First-principles data

Q: What does revPBE+D3 give for wakefieldite-(Nd) (neodymium orthovanadate)?
A: The ΔHf is -2.89 eV/atom.

Q: What does r²SCAN+rVV10, corrected for spin-orbit coupling give for orthorhombic palladium(II) iodate [Pbca]?
A: The computed electronic band gap is 1.33 eV.

Q: What does HSE06 give for ilmenite-type nickel titanium oxide (r2SCAN-optimized structure) (remark: on the structure from r²SCAN)?
A: The optical dielectric constant is 5.16.

Q: What does AM05 give for cubic Al20Ti2La [Fd-3m]?
A: The longitudinal velocity of sound is 7.43 km s⁻¹, the transverse speed of sound is 4.52 km s⁻¹ and the Debye temperature TD is 577 K.

Measurements on BiCuOSe (P4/nmm) find a = 3.921, c = 8.913 Å (298 K).
Task: estimate the r²SCANh result for tetragonal bismuth copper selenium oxide [P4/nmm].
Answer: a-axis length 3.909 Å and unit-cell parameter c 9.008 Å

As measured, SnCu3 (ε) has a formation enthalpy of -30 kJ/mol.
Task: estimate the B3LYP result for epsilon-SnCu3 [Cmcm].
Answer: ΔHf 0.06 eV/atom

Experiment gives Ba2YCu3O7 (Pmmm) a bulk modulus of 125 GPa (adiabatic; optimal oxygen content, O7-δ).
Q: What does PBE+D3 give for Ba2YCu3O7 [Pmmm]?
A: The bulk modulus is 121 GPa.

Experiment gives TiN (Fm-3m) a formation enthalpy of -337.86 kJ/mol, or -1.7508 eV/atom (298 K).
Task: estimate the PBE0 result for titanium(III) nitride.
Answer: ΔHf -1.81 eV/atom

As measured, K2SiO3 (orthorhombic) has a formation enthalpy of -1542 kJ/mol.
Q: What does r²SCAN+D4 give for monoclinic potassium metasilicate [P21/c]?
A: The ΔHf is -2.55 eV/atom.

Q: What does optB88-vdW give for tetragonal EuLi2GeS4 [I-42m]?
A: The ΔHf is -1.35 eV/atom.

Q: What does r²SCANh give for γ-CsPbI3 [Pnma] (on the r2SCAN+rVV10 structure)?
A: The computed electronic band gap is 2.50 eV.

As measured, Ag2MoO4 (Fd-3m) has an optical gap of 3.38 eV (the highest of five samples, the lowest being 3.30 eV, at an unstated temperature, by diffuse reflectance, on a powder).
Q: What does rVV10 give for beta-silver orthomolybdate?
A: The computed smallest direct band-gap energy Eg,dir is 1.73 eV.